First-principles data

CaWO4 [P2/c], biaxially strained by +1.6% in the (100) plane, cell otherwise fixed / PBEsol / static permittivity: 14.8; vs experimental value: unstrained CaWO4 (I41/a): static permittivity 10 (ceramic, microwave frequency, sintered 1150 C)
Rb3CuI2 [Immm] / HSE06 (remark: without LO-TO splitting) / top optical phonon: 74 cm-1
ordered Ga0.625Al0.375P [P3m1] / PBEsol / bulk modulus: 86 GPa
Ge3Si5 [P-4m2], +2.4% biaxial strain in the (110) plane / HSE06 / calculated smallest direct gap: 1.171 eV
Li2H6PtO6 [P-3] / B1WC / calculated band gap: 4.37 eV
YSc2AlN4 [R-3m], -0.8% biaxial strain parallel to (10-10) / PBEsol (remark: without LO-TO splitting) / top optical phonon: 671 cm-1
Al2O3 [R3m], +1.2% biaxial strain parallel to (10-10) / rMS-RPBEl / energy relative to the unstrained cell: 2.581 meV/atom / mean in-plane stress, positive in tension: 3.958 GPa
Ga2AlInAs3Sb [Cm], +2% biaxial strain parallel to (100) / HSEsol+SOC / calculated band gap: 0.65 eV
Sc2HfAu [P4/mmm] / PBEsol / volume: 20.5 Å³/atom
Pt2AuZn3 [P4/mmm] / r2SCAN (remark: without LO-TO splitting) / top optical phonon: 208 cm-1
ScPt2Ga [P63/mmc] / optB88-vdW / density of states within about 0.2 eV of the Fermi level: 0.574 states/eV per atom
ZrZnGa2 [P4/mmm] / r2SCAN / density: 7.441 g/cm³ / mean distance to the nearest neighbour: 2.850 Å / lattice constant a: 4.067 Å / lattice constant c: 3.994 Å / mean distance from the Zr site to its 12 nearest neighbours: 2.859 Å
Ag3Cu [I4/mmm], lattice parameters set to Pd3Cu values / r2SCAN / phonon-limited resistivity at 300 K: 1.5 μΩ cm
ordered CGe0.4Si0.6 [Imm2] / r2SCAN / density: 3.891 g/cm³ / mean distance to the nearest neighbour: 1.808 Å / lattice constant a: 2.684 Å / lattice constant b: 3.028 Å / mean distance from the C site to its 4 nearest neighbours: 1.755 Å
LiCuGa2Se2S2 [C2] / PET-OMat-S (machine-learned potential) / volume: 21.2 Å³/atom
Mg3ZnS3Te [R3m] / HSE06 / lowest optical phonon at the zone centre (negative if imaginary): 81.86 cm⁻¹
Mg3ZnSi2O8 [R-3m] / rigid-ion Morse (force field) / elastic constant C44: 95.85 GPa / Poisson's ratio (Hill average): 0.271 / longitudinal speed of sound in a polycrystal: 8.957 km/s / transverse speed of sound in a polycrystal: 5.024 km/s / elastic Debye temperature: 783.1 K
Be3CdZn2Te6 [P3m1] / r²SCAN+D3(BJ)-ATM / mean electron mass: 0.33 m_e
FePt [Amm2] / AM05 / density of states within about 0.2 eV of the Fermi level: 0.872 states/eV per atom / spin polarisation near the Fermi level: -61.26 % / largest spin moment on one atom: 2.936 μB; vs experimental value: FePt (P4/mmm): ordered moment 2.8 μB (for Fe)
Cd2Zn2SeS3 [C2] / HSE06 (remark: doubtful: it includes the strain energy of another functional's geometry) / energy of formation: -0.85 eV/atom
LiRuO3 [P21/m] / r2SCAN / lattice constant a: 5.410 Å / lattice constant b: 3.009 Å / lattice constant c: 7.126 Å / density: 4.499 g/cm³ / mean distance to the nearest neighbour: 1.877 Å / β of the conventional cell: 96.90 °
AgSn2 [I4/mcm] / HSE12 (remark: without LO-TO splitting) / top optical phonon: 147 cm-1
Sc2HfN2 [Immm] / PBEsol / energy of formation: -1.64 eV/atom
CoBr3 [C2/m] / SOGGA11-X / calculated smallest direct gap: 4.565 eV